DFT results

1. cubic Cs3Sb, uniaxial [110] strain of +1.2%: DFT-PBEsol (remark: doubtful) mean electronic relative permittivity 8.142, long-wavelength refractive index (mean over directions) 2.853 [experiment: unstrained Cs3Sb (phase not stated): refractive index = 1.98 (at 405 nm)]
2. CsAgMgSe2 (P-4m2, no. 115): DFT-PBEsol (remark: doubtful) mean electronic relative permittivity 8.171, long-wavelength refractive index (mean over directions) 2.859
3. Ca2ZnN2 (I4/mmm, no. 139): DFT-PBEsol (remark: doubtful) mean electronic relative permittivity 6.452, long-wavelength refractive index (mean over directions) 2.540
4. Ba2ScTaO6 (P4/mmm, no. 123), ε_biax = -2.4% in the (001) plane: DFT-PBEsol (remark: doubtful) mean electronic relative permittivity 5.116, long-wavelength refractive index (mean over directions) 2.262
5. CsH2PO4 (P21/m), -4.5% uniaxial strain along [001]: DFT (r2SCAN) mean electronic relative permittivity 2.360, long-wavelength refractive index (mean over directions) 1.536 [experiment: unstrained CsH2PO4 (P21/m): refractive index = 1.524 (at 589 nm, greatest principal value, optical microscopy)]
6. KNbO3 (Amm2, no. 38), [001]–[010] shear strain: +3%: DFT-PBE mean electronic relative permittivity 5.160, lowest optical phonon at the zone centre (negative if imaginary) 27.54 cm⁻¹ [experiment: unstrained KNbO3 (Amm2): electronic permittivity = 4.69]
7. cubic BaTiO3 (Pm-3m, no. 221): DFT-PBEsol mean electronic relative permittivity 6.788, long-wavelength refractive index (mean over directions) 2.606, birefringence (extraordinary less ordinary index) 0.000 [experiment: refractive index = 2.4 (cubic perovskite, single crystal); BaTiO3 (tetragonal perovskite, P4mm): electronic permittivity = 5.3 (single crystal, ellipsometry); BaTiO3 (tetragonal, P4mm): size of the birefringence = 0.055 (single crystal, at 589 nm, 298 K, optically negative, nc < na)]
8. perovskite KTaO3, ε_biax = +0.8% in the (001) plane: DFT-PBE mean electronic relative permittivity 5.386, long-wavelength refractive index (mean over directions) 2.321, birefringence (extraordinary less ordinary index) -0.009 [experiment: unstrained KTaO3 (Pm-3m): electronic permittivity = 4.592; unstrained KTaO3 (cubic perovskite, Pm-3m): refractive index = 2.24 (at 633 nm, 298 K)]
9. CsPbCl2Br (P4/mmm): DFT-PBEsol (remark: doubtful) mean electronic relative permittivity 3.921, long-wavelength refractive index (mean over directions) 1.980
10. zinc-blende ScP: DFT-PBE mean electronic relative permittivity 8.127, long-wavelength refractive index (mean over directions) 2.851, birefringence (extraordinary less ordinary index) 0.000
11. Ga2BP3 (Imm2), +1.5% biaxial strain in the (001) plane: DFT-PBEsol (remark: doubtful) mean electronic relative permittivity 10.94, long-wavelength refractive index (mean over directions) 3.308
12. wurtzite AlSb: DFT-PBEsol (remark: doubtful) mean electronic relative permittivity 11.71 [experiment: AlSb (zincblende, F-43m): electronic permittivity = 10.24 (from refractive index)]
13. CdZn5Se6 (P3m1, no. 156): DFT-PBEsol (remark: doubtful) mean electronic relative permittivity 7.545, long-wavelength refractive index (mean over directions) 2.747
14. cubic AlN (F-43m, no. 216): DFT (r2SCAN) mean electronic relative permittivity 4.256 [experiment: electronic permittivity = 4.2 (zinc blende)]
15. ordered W0.5Mo0.5SeTe (P-6m2, no. 187), ε_biax = -0.75% in the (0001) plane: PBE+D3(BJ) (remark: doubtful) mean electronic relative permittivity 16.79, long-wavelength refractive index (mean over directions) 4.097
16. AlTaO4 (Cmmm, no. 65), ε_biax = +2% in the (100) plane: DFT-PBE mean electronic relative permittivity 4.667, long-wavelength refractive index (mean over directions) 2.160
17. AlGaAs2 (P-4m2), +1.6% biaxial strain in the (001) plane, other dimensions held: DFT-PBEsol (remark: doubtful) mean electronic relative permittivity 12.41, long-wavelength refractive index (mean over directions) 3.522
18. BTiN2Cl (I-4m2, no. 119), cell parameters taken from BZrN2Cl: DFT-PBEsol (remark: doubtful) mean electronic relative permittivity 10.94, long-wavelength refractive index (mean over directions) 3.308
19. B2Al3P4As (R3m, no. 160): DFT (r2SCAN) (remark: doubtful) mean electronic relative permittivity 8.753, long-wavelength refractive index (mean over directions) 2.959
20. K5AgSe3 (P-62m), -0.75% biaxial strain in the (0001) plane: DFT-PBEsol (remark: doubtful) mean electronic relative permittivity 4.339, long-wavelength refractive index (mean over directions) 2.083
21. ScAlN2 (P4/mmm), +1% biaxial strain in the (001) plane: DFT-PBE (remark: doubtful) mean electronic relative permittivity 9.079
22. CaCd2P2 (P-3m1), at 1.5 GPa: DFT-PBEsol (remark: doubtful) mean electronic relative permittivity 12.07, long-wavelength refractive index (mean over directions) 3.475
23. ordered Mg0.5Cd0.5Te (P3m1, no. 156): DFT-PBEsol (remark: doubtful) mean electronic relative permittivity 6.975, long-wavelength refractive index (mean over directions) 2.641
24. wurtzite GaP (P63mc), +1.5% biaxial strain in the (0001) plane: DFT-PBEsol (remark: doubtful) mean electronic relative permittivity 10.55, long-wavelength refractive index (mean over directions) 3.248 [experiment: unstrained GaP (F-43m): electronic permittivity = 9.1 (optical dielectric constant), refractive index = 3.31 (visible)]